Computed values

Cs2KHSe2O8 [C2/m] by hybrid DFT (HSE06) => formation energy -1.29 eV/atom
tetragonal HfTiZr4Ga4 [P4/m] by PET-OMat-S (machine-learned potential) => formation energy -0.51 eV/atom
MgGdPd4In2 [R-3m] by MACE-MPA-0 (machine-learned potential) => formation energy -0.71 eV/atom
rhombohedral SrNiSb2O6 [R3] by hybrid DFT (HSE06) (remark: doubtful: it includes the strain energy of another functional's geometry) => formation energy -1.70 eV/atom
hexagonal TiSiC2 [P63mc] by PET-OMAD-S (machine-learned potential) => formation energy -0.09 eV/atom
trigonal NaAlW2O8 [P-3m1] by DFT (r2SCAN) => formation energy -2.52 eV/atom
rhombohedral V4TiC5 [R-3m] by hybrid DFT (HSE06) => formation energy -0.67 eV/atom
rhombohedral AlGa3Sb2As2 [R3m] by r²SCAN+D3(BJ) (remark: doubtful: it includes the strain energy of another functional's geometry) => formation energy -0.31 eV/atom
monoclinic ZrHf2SeS5 [Cm] by OFR2 (remark: doubtful: it includes the strain energy of another functional's geometry) => formation energy -1.69 eV/atom
monoclinic Mg2Hg5STe6 [Cm] by DFT (r2SCAN) => formation energy -0.44 eV/atom
orthorhombic PbHfSe3 [Amm2] by SCAN (remark: doubtful: it includes the strain energy of another functional's geometry) => formation energy -0.91 eV/atom
monoclinic TiGeO4 [P21/c] by DFT (r2SCAN) => formation energy -2.57 eV/atom
rhombohedral HfTi4C5 [R-3m] by DFT (PBEsol) => formation energy -0.91 eV/atom
tetragonal Ba2AgTl4Al3 [P-4m2] by hybrid DFT (HSE06) => formation energy -0.23 eV/atom
tetragonal SrIr2SiGe [I4mm] by DFT (PBEsol) => formation energy -0.78 eV/atom
La4Zn4Al3In [Pm] by PET-OMat-S (machine-learned potential) => formation energy -0.45 eV/atom
Hf2ZrMoO8 [P-42m] by LAK => formation energy -3.42 eV/atom
rhombohedral Cu2ScAlO4 [R-3m] by DFT (PBEsol) => formation energy -2.23 eV/atom
monoclinic AlBN2 [P21/m] by vdW-DF-C09 (remark: doubtful: it includes the strain energy of another functional's geometry) => formation energy -0.11 eV/atom
C6H12N4O8Sn [P-1] by DFT (PBEsol) (remark: doubtful: it includes the strain energy of another functional's geometry) => formation energy -0.34 eV/atom
trigonal TlCdCrBr6 [P312] by DFT (PBEsol) => formation energy -0.92 eV/atom
cubic TiCo2Ge [Pm-3m] by SOGGA (remark: doubtful: it includes the strain energy of another functional's geometry) => formation energy -0.42 eV/atom; vs experiment: TiCo2Ge (Fm-3m): formation enthalpy -237 kJ/mol (give or take 0.039, at 298 K, by direct synthesis calorimetry)
cubic Rb3ScF6 [Fm-3m] by rSCAN => formation energy -3.51 eV/atom
TaCo3Al2 [P4/mmm] by DFT (r2SCAN) => formation energy -0.39 eV/atom